Calculated properties

Crystal & Space group & Case & Method & Volume [Å³/atom] & observed \\
\hline
CsRbC$_2$N$_2$ & Pm & 1 + 1 superlattice & DFT-PBEsol & 22.8 & - \\
Fr2ZnCdAs2 & P-6m2 & 1 + 1 superlattice & DFT-r2SCAN & 34.3 & - \\
δ′-niobium nitride & P6$_3$/mmc & - & DFT-PBEsol & 10.4 & volume 10.55 Å³/atom (diffraction) \\
SrCaTi$_2$O$_6$ & P4/mmm & 1 + 1 superlattice & DFT-PBEsol & 11.6 & - \\
WRh$_2$Ni & I4/mmm & - & PET-OMat-S (machine-learned potential) & 13.7 & - \\
Ba2AgIrS4 & Amm2 & 2 + 2 superlattice & DFT-r2SCAN & 26.0 & - \\
NbAl & I4$_1$/amd & - & DFT-PBEsol & 16.7 & - \\
Sc$_4$AuCuAgCd & R3m & 1 + 1 superlattice & r2SCAN+D3(BJ) & 19.1 & - \\
NaTaO3 & R3c & - & SCAN & 11.8 & NaTaO3 (Pnma): volume 12.54 Å³/atom (diffraction) \\
W$_2$RhCo & P4/mmm & - & DFT-HSE06 & 13.6 & - \\
Cu$_3$In & Pm$\bar{3}$m & - & SG4 & 13.7 & - \\
BeGa$_2$Te$_4$ & I$\bar{4}$ & - & DFT-HSE06 & 28.7 & - \\
BeCu$_2$SiSe$_4$ & Amm2 & - & DFT-PBEsol & 19.5 & - \\
MnCo3 & P4/mmm & - & DFT-PBEsol & 11.1 & - \\
Pd$_3$Pt$_3$Cu$_4$ & P2/c & 2 + 2 superlattice & MACE-MPA-0 (machine-learned potential) & 14.3 & - \\
MoWB$_2$O$_8$ & P$\bar{4}$ & 2 + 2 superlattice & DFT-r2SCAN & 15.1 & - \\